Calculated properties

Crystal & Space group & System & Functional & Remark & Top optical phonon [cm⁻¹] & experiment \\
\hline
Ba2AgAl2O6 & C2/m & - & SevenNet-l3i5 (machine-learned potential) & without LO-TO splitting & 778 & - \\
tetragonal Sc$_2$HfPd & P4/mmm & - & MACE-MPA-0 (machine-learned potential) & without LO-TO splitting & 200 & - \\
tetragonal BaCaP & P4/nmm & - & PET-MAD-S 1.6 (machine-learned potential) & without LO-TO splitting & 248 & - \\
tetragonal Cs$_2$SCl$_4$Br$_2$ & I4/mmm & - & PBEsol & without LO-TO splitting & 334 & - \\
Rh5CoAl6 & Cmmm & - & SevenNet-l3i5 (machine-learned potential) & without LO-TO splitting & 392 & - \\
rhombohedral AlFeO$_3$ & R$\bar{3}$c & - & rigid-ion Morse (force field) & without LO-TO splitting & 834 & - \\
rhombohedral InBN$_2$ & R3m & - & PBEsol & without LO-TO splitting & 1152 & - \\
monoclinic Ru$_2$Pt$_2$Ni$_5$ & C2/m & - & MACE-MPA-0 (machine-learned potential) & without LO-TO splitting & 236 & - \\
monoclinic PtAg$_5$ & C2/m & - & EAM (force field) & without LO-TO splitting & 188 & - \\
triclinic C$_3$H$_6$Cl$_6$Si$_3$ & P$\bar{1}$ & at 2 GPa & HSE06+D3(BJ) & without LO-TO splitting & 3161 & - \\
hexagonal Ni$_7$Cu$_2$ & P$\bar{6}$2m & - & PBEsol & without LO-TO splitting & 300 & - \\
Y2GaAl & P4/mmm & - & PBEsol & without LO-TO splitting & 234 & - \\
tetragonal Co$_2$IrNi & P4/mmm & - & MACE-MPA-0 (machine-learned potential) & without LO-TO splitting & 210 & - \\
CClN & Pmmn & at 1.5 GPa & HSE06+D3 & without LO-TO splitting & 2358 & CClN (Pmmn) at ambient pressure: highest zone-centre phonon = 2210 cm⁻¹ (polycrystal, 78 K, Raman) \\
tetragonal BaLaPt & P4/nmm & - & PET-MAD-S 1.6 (machine-learned potential) & without LO-TO splitting & 126 & - \\
HgZn2S2Te & P3m1 & - & Stillinger-Weber (force field) & without LO-TO splitting & 442 & - \\
rhombohedral Sr$_4$Te$_3$ & R$\bar{3}$m & - & GAM & without LO-TO splitting & 143 & - \\
tetragonal MnNi$_5$Al$_4$ & P4/mmm & - & MACE-MPA-0 (machine-learned potential) & without LO-TO splitting & 339 & - \\
orthorhombic Mn$_2$Fe$_4$CoNi$_5$ & Pmm2 & - & PET-OMat-S (machine-learned potential) & without LO-TO splitting & 283 & - \\
tetragonal LaCoIn$_6$ & P4/mmm & - & HSE06 & without LO-TO splitting & 197 & - \\
trigonal Nb$_{10}$Pb$_7$ & P$\bar{3}$1m & - & HSE06 & without LO-TO splitting & 241 & - \\
trigonal Co$_2$Al$_3$ & P$\bar{3}$m1 & - & PBEsol & without LO-TO splitting & 392 & - \\
L10 iron palladium & - & - & r2SCAN & without LO-TO splitting & 248 & - \\
hexagonal PtCoAl & P$\bar{6}$2m & - & EAM (force field) & without LO-TO splitting & 423 & - \\
monoclinic Ni$_3$Cu$_7$ & C2/m & - & EAM (force field) & without LO-TO splitting & 266 & - \\
tetragonal Ca$_2$CuFeO$_3$Se & P4/nmm & - & PET-OMat-S (machine-learned potential) & without LO-TO splitting & 648 & - \\
kotulskite (palladium monotelluride) & - & [1$\bar{1}$00]–[0001] shear strain: +1.5% & optB88-vdW & without LO-TO splitting & 156 & - \\
tetragonal SnC$_2$Si$_{13}$ & P$\bar{4}$2m & - & PBEsol & without LO-TO splitting & 627 & - \\
monoclinic Al$_2$Ti$_2$O$_7$ & C2/m & - & PBEsol & without LO-TO splitting & 957 & - \\
cubic Mg$_6$GeO$_8$ & Fm$\bar{3}$m & - & MACE-MPA-0 (machine-learned potential) & without LO-TO splitting & 573 & - \\
tetragonal Ti$_2$MnAu$_2$CoAl$_2$ & P$\bar{4}$m2 & - & PET-OMat-S (machine-learned potential) & without LO-TO splitting & 330 & - \\
rhombohedral CsRhS$_2$ & R3m & - & PBEsol & without LO-TO splitting & 322 & - \\